First-principles data

compound  symmetry  measured  method  remark  result
double perovskite Ca2InO6Os  -  -  HSE06 hybrid DFT  -  calculated minimum direct energy gap 2.42 eV
Si  Imma  Si (diamond, Fd-3m): smallest direct gap 3.4 eV (approximate)  r2SCAN meta-GGA  -  calculated minimum direct energy gap 1.16 eV
BaSrTa2O7  Immm  -  HSE06 hybrid DFT  -  calculated minimum direct energy gap 4.21 eV; calculated E_g^SOC 3.74 eV; calculated lowest direct bandgap including spin-orbit interaction 4.16 eV
PmSc(BO3)2  R-3  -  HSE06 hybrid DFT  4f levels left out  calculated minimum direct energy gap 6.50 eV
K3TlBi2S6  C2/m  -  HSE06 hybrid DFT  -  calculated minimum direct energy gap 2.08 eV; calculated E_g^SOC 1.82 eV; calculated lowest direct bandgap including spin-orbit interaction 2.06 eV
BaIO2Sb  Cmcm  -  r²SCAN+rVV10  -  calculated minimum direct energy gap 3.08 eV; calculated E_g^SOC 2.93 eV
BaC2CoO6  P-1  -  HSE06 hybrid DFT  -  calculated minimum direct energy gap 4.85 eV
P4S12U  I4_1/a  -  HSE06 hybrid DFT  -  calculated minimum direct energy gap 2.63 eV
ZnB9N  R-3m  -  HSE06 hybrid DFT  -  calculated minimum direct energy gap 2.11 eV; calculated E_g^SOC 1.28 eV
CaFe2HO9P2  Pbam  -  HSE06 hybrid DFT  -  calculated minimum direct energy gap 1.11 eV
CH8BeF4LiNO  P2_1/c  -  HSE06 hybrid DFT  -  calculated minimum direct energy gap 8.04 eV; calculated E_g^SOC 8.02 eV
C8H20AlN3  P-1  -  HSE06 hybrid DFT  -  calculated minimum direct energy gap 5.57 eV; calculated E_g^SOC 5.51 eV
Ni2O7Sc2  Fd-3m  -  HSE06 hybrid DFT  -  calculated minimum direct energy gap 2.00 eV; calculated E_g^SOC 2.00 eV
C12H24N10O8Zn  P-1  -  HSE06 hybrid DFT  -  calculated minimum direct energy gap 4.21 eV; calculated E_g^SOC 4.20 eV
C16H10O5  Pc  -  HSE06 hybrid DFT  -  calculated minimum direct energy gap 4.62 eV; calculated E_g^SOC 4.29 eV
NNb2O5Y  P1  -  HSE06 hybrid DFT  -  calculated minimum direct energy gap 3.92 eV; calculated E_g^SOC 3.91 eV
Br5In2LiZn  Cmc2_1  -  r²SCAN+rVV10  -  calculated minimum direct energy gap 2.02 eV
AgF6InMg  P4_2nm  -  GW (G0W0 from r²SCAN)  -  calculated minimum direct energy gap 5.56 eV; quasiparticle weight at the valence band maximum 0.80; Z_CBM 0.87; calculated E_g^SOC 5.24 eV; calculated lowest direct bandgap including spin-orbit interaction 5.49 eV
GaLaO3  I4/mcm  GaLaO3 (Pnma): band gap 4.4 eV  GW (G0W0 from r²SCAN)  -  calculated minimum direct energy gap 5.54 eV; quasiparticle weight at the valence band maximum 0.78; Z_CBM 0.84; calculated E_g^SOC 5.28 eV; calculated lowest direct bandgap including spin-orbit interaction 5.54 eV
Bi2Na3NpTe6  C2/m  -  HSE06 hybrid DFT  -  calculated minimum direct energy gap 2.32 eV
Bi2K8Te  Immm  -  HSE06 hybrid DFT  -  calculated minimum direct energy gap 0.79 eV; calculated E_g^SOC 0.36 eV; calculated lowest direct bandgap including spin-orbit interaction 0.43 eV
H4MgYb  Cmc2_1  -  HSE06 hybrid DFT  -  calculated minimum direct energy gap 2.06 eV; calculated E_g^SOC 1.33 eV; calculated lowest direct bandgap including spin-orbit interaction 1.47 eV
C10H17N3PbS2  P-1  -  r²SCAN+rVV10  -  calculated minimum direct energy gap 2.33 eV; calculated E_g^SOC 2.16 eV
RbTl2WCl8  P2/m  -  HSE06 hybrid DFT  -  calculated minimum direct energy gap 1.32 eV